Calculated properties

* CrTa4NbB6 [P2/m]: optB88-vdW volume 11.7 Å³/atom
* CoFe [P-3m1]: PET-OMat-S (machine-learned potential) volume 11.4 Å³/atom; vs measured: CoFe (Pm-3m): volume 11.66 Å³/atom (diffraction)
* SnSiSSe<sub>3</sub> [No. 11]: r2SCAN+D3(BJ) volume 23.2 Å³/atom
* SiC (silicon carbide) [No. 156]: r2SCAN meta-GGA volume 10.7 Å³/atom; vs measured: SiC (R3m): volume 10.36 Å³/atom (diffraction)